Calculated properties

AlB2-type Si2Y, ε_[0001] = +1.6%, uniaxial by DFT (LDA) → V/N 18.2 A^3/atom; vs lab value: unstrained Si2Y (P6/mmm): volume 17.71 Å³/atom (diffraction)